Calculated properties

formula	space group	case	lab value	theory	remark	result
rhombohedral KAsF6	-	-	-	PBE0	-	calculated band gap 7.98 eV
Nb8C5	R-3m	-	-	AM05	doubtful: it includes the strain energy of another functional's geometry	energy of formation -0.60 eV per atom
hcp Ti	-	+1% biaxial strain parallel to (0001), zero out-of-plane strain	-	PBEsol	-	density of states within about 0.2 eV of the Fermi level 1.073 states/eV per atom; mean Fermi velocity 2.745 10⁵ m/s; energy relative to the unstrained cell 0.953 meV/atom; mean in-plane stress, positive in tension 2.662 GPa
rhombohedral ordered Cd0.2Zn0.8S	#160	-	-	BLYP	-	energy of formation -0.82 eV per atom
rhombohedral PbSiBi2	#160	P = 2 GPa	-	LDA	-	volume 26.4 Å³ per atom
tetragonal RuNbN2	#123	P = 12 GPa	-	PET-MAD-S 1.6 (machine-learned potential)	without LO-TO splitting	top optical phonon 460 cm⁻¹
Ru2CuAl6	C2/m	-	-	r2SCAN	-	density of states within about 0.2 eV of the Fermi level 0.191 states/eV per atom
orthorhombic SrPbSiGeO6	#47	biaxially strained by +3% in the (001) plane	-	PET-OMAD-S (machine-learned potential)	-	energy relative to the unstrained cell 24.34 meV/atom; mean in-plane stress, positive in tension 11.59 GPa
monoclinic ordered Mg0.375Zn0.625S	#6	+2% biaxial strain parallel to (100), zero out-of-plane strain	-	HSE06@PBE	-	calculated band gap 3.30 eV
triclinic In5GaAs2P4	#1	-3% [010] uniaxial strain	-	PBE+D3	-	mean electron mass 0.04 electron masses
tetragonal Ba2HfPbO6	#123	-	-	LDA	-	density 8.638 g/cm³; mean distance to the nearest neighbour 2.238 Å; lattice constant a 4.177 Å; lattice constant c 8.332 Å; mean distance from the Ba site to its 5 nearest neighbours 2.937 Å
Pt2Mo-type VNi2	Immm	-	volume = 11.57 Å³/atom (diffraction)	PBEsol	-	volume 11.0 Å³ per atom